Crystal	Space group	System	Theory	Remark	Compression modulus [GPa]	measured
bcc lithium	-	-	PET-OMat-S (machine-learned potential)	-	13	bulk modulus = 11.1 GPa (polycrystal, 295 K, ultrasonic pulse-echo)
Hf₂ZrCrN₄ (hafnium zirconium chromium nitride)	Pmmm, #47	-	HSE12s	-	255	-
Mg₂ZrPbO₆ (magnesium zirconium lead oxide)	R3, #146	-	MACE-MPA-0 (machine-learned potential)	-	140	-
Na₅AuAs₂ (sodium gold arsenide)	R3̄m, #166	-	MACE-MPA-0 (machine-learned potential)	-	31	-
intermetallic MnCu₂Ga	P4/mmm, #123	-	r2SCAN	not the ground state	118	-
GaB2NP2	P3m1	-	PBEsol	-	167	-
ordered CdHf₀.₅Zr₀.₅N₂	P2/m, #10	-	PET-MAD-S 1.6 (machine-learned potential)	-	186	-
ordered TiMnNiGa₀.₅Al₀.₅	P4̄m2, #115	-	r2SCAN	-	189	-
ordered NbW₀.₂Mo₀.₈	P4/mmm, #123	-	PBEsol	-	236	-
ordered Cd₀.₅Zn₀.₅Se₀.₇₅Te₀.₂₅	P3m1, #156	-	Stillinger-Weber (force field)	-	60	-
ordered LiIn₀.₅Ga₀.₅Se₂	I4̄2m, #121	-	SOGGA	-	19	-
zirconium disulfide	P6₃mc, #186	using the ZrSe₂ cell parameters	HSE06+D3(BJ)	-	22	ZrS2 (P-3m1): bulk modulus = 32.7 GPa (powder, synchrotron XRD without pressure medium)